First-principles data

When monoclinic manganese metavanadate is calculated with r²SCAN+U+rVV10 (remark: the magnetic order is undecided), the maximum atomic magnetic moment μ_max is 4.07 μ_B, the magnetisation μ0M is 0.59 T and the E(lowest non-FM order) − E(FM) is 0.0 meV per magnetic atom.
When beta-zirconium diiodide is calculated with r²SCAN+rVV10, the theoretical smallest valence-to-conduction band separation at the same k-point is 0.40 eV. Experiment gives ZrI2 (Pmn21) a band gap of 0.1 eV (β (WTe2 type), approximate, electrical).
We ran DFT (PBE) on ScBH (R-3m) and found that its compression modulus is 142 GPa.
We ran r2SCAN meta-GGA on SrWO4 (strontium tungstate) (I-42m) and found that its V/N is 16.2 Å^3/atom.
When hafnium nickel zinc hydride (Hf3Ni3Zn3H2) (P-62m) is calculated with r2SCAN meta-GGA, the theoretical band gap is 0.00 eV.
When lithium lanthanum niobium oxide (LiLa2NbO6) (P2_1/c) is calculated with r2SCAN meta-GGA, the V/N is 12.9 Å^3/atom.
We ran r2SCAN meta-GGA on beta-LiSn (I4_1/amd) and found that its crystal density is 4.93 g/cc, its decomposition energy (negative if stable) is -21 meV atom⁻¹, its cohesion energy is 2.75 eV/atom and its Fermi-level density of states is 0.24 per eV per atom.
When CuBr2Cl4 (C2/m) is calculated with DFT (PBE), the theoretical smallest valence-to-conduction band separation at the same k-point is 0.62 eV.
We ran r²SCAN+rVV10 on AuF5 (gold pentafluoride) (C2/c) and found that its formation energy is -0.90 eV/atom.
When rubidium manganese chloride (Rb2MnCl5) (P4/mmm) is calculated with PBE+U (remark: without LO-TO splitting), the highest-frequency Γ mode without LO–TO splitting is 313 cm-1.
We ran r2SCAN meta-GGA on gadolinium gallium molybdenum oxide (GdGaMoO6) (P2_1) and found that its maximum atomic magnetic moment μ_max is 6.85 μ_B, its magnetisation μ0M is 0.00 T and its E(lowest non-FM order) − E(FM) is -1 meV per magnetic atom.
When ruthenium osmium vanadium oxide (RuOsVO6) (P4_2nm) is calculated with r2SCAN meta-GGA, the formation energy is -1.62 eV/atom.
We ran r²SCAN+rVV10 on Tl4TbTe5 (R-3m) and found that its V/N is 33.5 Å^3/atom.
We ran DFT (PBE) on BaFe2O4 (Ama2) and found that its maximum atomic magnetic moment μ_max is 3.18 μ_B, its magnetisation μ0M is 0.00 T and its E(lowest non-FM order) − E(FM) is -659 meV per magnetic atom. Experiment gives BaFe2O4 (Cmc21) an ordered moment of 4.58 μB (for Fe).
We ran r2SCAN meta-GGA on the Zr-Ti-Al compound ZrTi5Al3 (P-6m2) and found that its formation energy is -0.34 eV/atom.
When RhZnAl2 (Pnma) is calculated with a learned potential, on a structure that the potential relaxed and DFT didn't, the volume after relaxation with a machine-learning interatomic potential instead of DFT is 15.65 Å^3/atom, the ΔEf with both energy and relaxation from an ML potential instead of DFT is -0.561 eV/atom and the MLIP energy above competing phases (MLIP-relaxed structure, no DFT relaxation) is 74 meV atom⁻¹.
When PbMnTeO6 (P312) is calculated with r²SCAN+rVV10, the crystal density is 6.67 g/cc, the decomposition energy (negative if stable) is -32 meV atom⁻¹ and the cohesion energy is 4.47 eV/atom. In experiments on PbMnTeO6 (kuranakhite), the density is 6.71 g/cm³.
We ran r²SCAN+U on aluminum molybdenum oxide (AlMoO4) (P-42_1m) and found that its maximum atomic magnetic moment μ_max is 0.57 μ_B, its magnetisation μ0M is 0.00 T and its E(lowest non-FM order) − E(FM) is -4 meV per magnetic atom.
When cesium rubidium iron telluride (CsRbFe2Te4) (P2/c) is calculated with r²SCAN+rVV10, the theoretical smallest valence-to-conduction band separation at the same k-point is 0.89 eV.
We ran r²SCAN+U on sodium chromium technetium oxide (NaCrTc2O6) (R3) and found that its V/N is 10.9 Å^3/atom.
When BaMnON (Cmcm) is calculated with r2SCAN meta-GGA, the magnetic moment is 0.00 μ_B/atom.
When vacancy-ordered double perovskite rubidium hexabromopalladate is calculated with HSE06 hybrid DFT, the theoretical band gap is 1.44 eV.
We ran r²SCAN+rVV10 on Cs2TlFeF6 (Fm-3m) and found that its crystal density is 5.56 g/cc, its decomposition energy (negative if stable) is -14 meV atom⁻¹ and its cohesion energy is 4.17 eV/atom.
We ran DD-r²SCANH with spin-orbit coupling on Rb2TiSb2S6 (R-3) and found that its excess of the smallest direct bandgap over the fundamental bandgap at the DD-r2SCANH level is 0.04 eV.
When uranium molybdenum boride (UMo2B6) (Immm) is calculated with r2SCAN meta-GGA, the compression modulus is 247 GPa.
We ran DFT (PBE) on Ti3GaB2 (P2/m) and found that its magnetic moment is 0.00 μ_B/atom.
When calcium nickel oxide (Ca2Ni2O5) (Pbam) is calculated with r²SCAN+U, the formation energy is -1.95 eV/atom.
When CsSrF3 (cesium strontium fluoride) (Pnma) is calculated with r2SCAN meta-GGA, the V/N is 21.4 Å^3/atom.
When yttrium cobalt phosphide (YCo5P3) (Cmcm) is calculated with r2SCAN meta-GGA, the V/N is 12.6 Å^3/atom.
When LiInSe2 (lithium indium selenide) (Pna2_1) is calculated with HSE06 hybrid DFT, the theoretical band gap is 2.62 eV. In experiments on LiInSe2 (Pna21), the band gap is 2.83 eV (300 K, UV-vis-NIR transmission).
When rubidium cadmium palladium fluoride (Rb2CdPdF6) (Fm-3m) is calculated with r2SCAN meta-GGA, the V/N is 16.7 Å^3/atom.
When cesium rhodium gold arsenide (CsRhAuAs) (P4/nmm) is calculated with r2SCAN meta-GGA, the V/N is 26.5 Å^3/atom.